Computed values

In experiments on ZnO (wurtzite, P63mc), the formation enthalpy is -83.17 kcal/mol. With WC, we obtain for ZnO (space group I4/m) (remark: doubtful: it includes the strain energy of another functional's geometry) an energy of formation of -1.36 eV per atom.
With r2SCAN, we obtain for trigonal CGe4Sn (space group P3m1, No. 156) an energy of formation of 0.54 eV per atom.
Calculations on cubic NaBaBi intermetallic (space group F-43m, No. 216) with r2SCAN yield an energy of formation of -0.89 eV per atom.
With LDA, we obtain for orthorhombic Ga5P3Se3 (space group Pmm2, No. 25) an energy of formation of -0.46 eV per atom.
Calculations on RuAl3 (space group P-3m1) with HSE06 (remark: doubtful: it includes the strain energy of another functional's geometry) yield an energy of formation of -0.29 eV per atom.
With rSCAN, we obtain for trigonal barium lanthanum palladium antimonide (BaLaPd2Sb2) (space group P-3m1, No. 164) (remark: doubtful: it includes the strain energy of another functional's geometry) an energy of formation of -1.15 eV per atom.
Calculations on tetragonal TiAu2Cu intermetallic (space group P4mm, No. 99) with SevenNet-l3i5 (machine-learned potential) yield an energy of formation of -0.22 eV per atom.
With r2SCAN+D3(BJ)-ATM, we obtain for orthorhombic WRu2Cu intermetallic (space group Pmmm, No. 47) an energy of formation of 0.08 eV per atom.
Calculations on orthorhombic AsPRu4Si2Sr2 (space group Amm2, No. 38) with LDA yield an energy of formation of -0.79 eV per atom.
With HSE06, we obtain for PbHgTeSe (space group Cm) an energy of formation of -0.31 eV per atom.
Calculations on Cd3MgSTe3 (space group P3m1) with PET-MAD-S 1.6+D3(BJ) (machine-learned potential) yield an energy of formation of -0.72 eV per atom.
Calculations on cubic sodium silver zirconium telluride (NaAg3ZrTe4) (space group P-43m, No. 215) with MACE-MPA-0+D3(BJ) (machine-learned potential) yield an energy of formation of -0.39 eV per atom.
Calculations on tetragonal AuCu6Zn intermetallic (space group P4/mmm, No. 123) with MACE-MPA-0 (machine-learned potential) yield an energy of formation of -0.05 eV per atom.
Calculations on hexagonal titanium bismuth telluride (TiBiTe2) (space group P-6m2, No. 187) with LDA yield an energy of formation of -0.45 eV per atom.
Calculations on orthorhombic indium copper antimonide (InCu2Sb) (space group Pmmm, No. 47) with HSE06 (remark: doubtful: it includes the strain energy of another functional's geometry) yield an energy of formation of 0.17 eV per atom.
With HSE06, we obtain for cubic RuNi7 intermetallic (space group Fm-3m, No. 225) an energy of formation of -0.01 eV per atom.
With HSE06, we obtain for orthorhombic Au2CdHfSe2Te2 (space group Fmm2, No. 42) an energy of formation of -0.48 eV per atom.
Calculations on Zn5S3Se2 (space group R-3m) with WC yield an energy of formation of -0.62 eV per atom.
With PET-MAD-S 1.6 (machine-learned potential), we obtain for tetragonal GeMo3PtSi3 (space group P4mm, No. 99) an energy of formation of -0.15 eV per atom.
With rMS-RPBEl, we obtain for cubic ZrPtPdIn intermetallic (space group F-43m, No. 216) an energy of formation of -0.83 eV per atom.
Calculations on rhombohedral Al2In3P3Sb2 (space group R3m, No. 160) with LDA (remark: doubtful: it includes the strain energy of another functional's geometry) yield an energy of formation of -0.18 eV per atom.
Measurements on Ni3Sb (δ, Pmmn) find a formation enthalpy of -75.3 kJ/mol, or -0.195 eV/atom. With HSE06, we obtain for cubic nickel antimonide (Ni3Sb) (space group Pm-3m, No. 221) (remark: doubtful: it includes the strain energy of another functional's geometry) an energy of formation of -0.15 eV per atom.
With PBEsol, we obtain for monoclinic Cd2Pb2S3Se (space group C2, No. 5) an energy of formation of -0.52 eV per atom.
With LDA, we obtain for rhombohedral sodium scandium lead oxide (NaScPb2O6) (space group R3, No. 146) (remark: doubtful: it includes the strain energy of another functional's geometry) an energy of formation of -1.99 eV per atom.
In the lab, Pt3Al (P4/mbm) shows a formation enthalpy of -280 kJ/mol (quoted from the de Boer 1988 and Pretorius 1991 compilations). Calculations on tetragonal Pt3Al intermetallic (space group I4/mcm, No. 140) with PBEsol yield an energy of formation of -0.72 eV per atom.
With r2SCAN, we obtain for cubic YAg4Al intermetallic (space group F-43m, No. 216) an energy of formation of -0.16 eV per atom.
Calculations on orthorhombic barium yttrium silver telluride (BaYAgTe3) (space group Cmcm, No. 63) with PET-OMAD-S+D3(BJ) (machine-learned potential) yield an energy of formation of -1.26 eV per atom.
With PBEsol, we obtain for triclinic Mg2SSe4TeZn4 (space group P1, No. 1) an energy of formation of -0.82 eV per atom.
Calculations on ZrNiAl (space group P63/mmc) with r2SCAN+rVV10 yield an energy of formation of -0.58 eV per atom.
With PBEsol, we obtain for orthorhombic Ni2AuGa intermetallic (space group Cmmm, No. 65) an energy of formation of -0.20 eV per atom.
Calculations on cubic ScPtNiSn intermetallic (space group F-43m, No. 216) with PBEsol yield an energy of formation of -0.75 eV per atom.
With r2SCAN+SOC, we obtain for cubic MgTiAuAg intermetallic (space group F-43m, No. 216) an energy of formation of -0.31 eV per atom.